With PBE, we obtain for orthorhombic Mn2NiHgAl4 [Pmmm, #47] (cell parameters taken from Mn2NiZnAl4) a magnetic moment of 0.48 μB per atom. Calculations on cotunnite-type calcium dihydride [Pnma, #62] ([001]–[100] shear strain: +4.5%) with PBE yield a total energy per atom referenced to zero strain of 2.655 meV atom⁻¹ and a τ_shear of 1.587 GPa. With r²SCAN, we obtain for tetragonal PSN [P4/mmm, #123] (remark: doubtful) a harmonic average of the effective mass of holes over crystal directions of 0.499 mₑ. Calculations on monoclinic In2AlN2As [Pm, #6] (-0.8% (010) biaxial strain) with PBEsol yield a calculated VBM–CBM gap of 0.00 eV. Calculations on Ge5S2SeTe2 [I4mm] with MACE-MPA-0 (machine-learned potential) (remark: without LO-TO splitting) yield a highest optical phonon frequency at Γ of 257 cm⁻¹. With PBEsol, we obtain for tetragonal VSi5C6 [P-4m2, #115] a unit cell dimension a of 3.090 Å, a length of lattice vector c of 13.19 Å, a density ρ of 3.472 g/cc, an average distance from each atom to its closest neighbor of 1.889 Å, a shortest V–X distance (X in the first shell) of 1.932 Å and a maximum first-shell bond length around vanadium of 1.932 Å. With HSE06@PBE, we obtain for a sheet of Pt3SeS5 (+1.5% biaxial strain in its plane) (remark: doubtful) an E_vac − E_VBM of 6.90 eV. Calculations on Ga3AsSb2 [Imm2] (+5.4% shear strain between [010] and [001]) with MACE-MPA-0 (machine-learned potential) yield a total energy per atom referenced to zero strain of 9.471 meV atom⁻¹ and a τ_shear of 2.019 GPa. With PBE, we obtain for a 2D slab of ZrSSe (under an in-plane biaxial strain of +1%) (remark: doubtful) an electron affinity (EA) of 5.15 eV. Calculations on antifluorite dipotassium selenide [Fm-3m, #225] ((001) biaxial strain, ε∥ = +3%, ε⊥ = 0) with HSE06@PBE yield a calculated Eg (direct) of 2.943 eV. Calculations on tetragonal Na3Ag2 [P4/mmm, #123] (pressure: 2 GPa) with LDA yield a mean atomic volume of 20.4 Å3/atom. Calculations on Cs2BaPbI6 [P4/mmm] with MACE-MPA-0+D3(BJ) (machine-learned potential) yield a mean atomic volume of 55.0 Å3/atom. Calculations on tetragonal VNbCN [P4/mmm, #123] (+2.4% (001) biaxial strain) with PBEsol yield a mean atomic volume of 10.1 Å3/atom. With r²SCAN, we obtain for rhombohedral ordered AlP0.5As0.25Sb0.25 [R3m, #160] (remark: without LO-TO splitting) a highest optical phonon frequency at Γ of 453 cm⁻¹. Calculations on trigonal ordered In0.75Ga0.25S [P3m1, #156] with PBE+D3(BJ) yield a density ρ of 4.490 g/cc, an average distance from each atom to its closest neighbor of 2.489 Å, a unit cell dimension a of 3.800 Å, a length of lattice vector c of 16.04 Å and a ⟨d⟩ from the S site to its 3 NNs of 2.489 Å. When unstrained TiSO5 (Pnma) is measured, the volume is 12.95 Å³/atom (298 K, diffraction). With PBE, we obtain for orthorhombic TiSO5 [Pnma, #62] (+0.8% (100) biaxial strain) a mean atomic volume of 14.3 Å3/atom. Calculations on 1T-CrTe2 [P-3m1] with LDA yield an average DOS within approximately ±0.2 eV of the Fermi level of 0.544 states/eV per atom, a mean magnitude of the group velocity on the Fermi surface of 4.741 10⁵ m/s, a spin polarization P close to the Fermi level of 56.15 % and a largest single-site spin moment (m_max) of 2.543 μ_B. Calculations on monoclinic Al7As3Sb4 [Cm, #8] with HSE06 yield a calculated VBM–CBM gap of 1.50 eV. Calculations on orthorhombic HfSnO4 [Cmmm, #65] (-1% (001) biaxial strain) with r²SCAN yield a calculated VBM–CBM gap of 3.12 eV. In the lab, BiI (C2/m) shows an electron mass of 0.15 m_e (2.6e+18 carriers per cm³, in the basal plane, Shubnikov-de Haas cyclotron mass). With rev-vdW-DF2, we obtain for beta-bismuth(I) iodide an electron effective mass m* of 0.16 mₑ. With r2SCAN+D3(BJ), we obtain for tetragonal LiAgIn2Se4 [I-4, #82] an electron effective mass m* of 0.16 mₑ. Calculations on tetragonal Ni2HgSi [P4/mmm, #123] (pressure: 4 GPa) with LDA yield an average DOS within approximately ±0.2 eV of the Fermi level of 0.346 states/eV per atom and a mean magnitude of the group velocity on the Fermi surface of 6.214 10⁵ m/s. Calculations on monoclinic InCu7O4 [P2/m, #10] (+3% (100) biaxial strain) with PBE yield a mean atomic volume of 14.8 Å3/atom. Calculations on hexagonal ordered AlSe0.5S0.5 [P-6m2, #187] (+2.4% (0001) biaxial strain) with PBE+D3(BJ)+SOC yield a calculated VBM–CBM gap of 1.04 eV.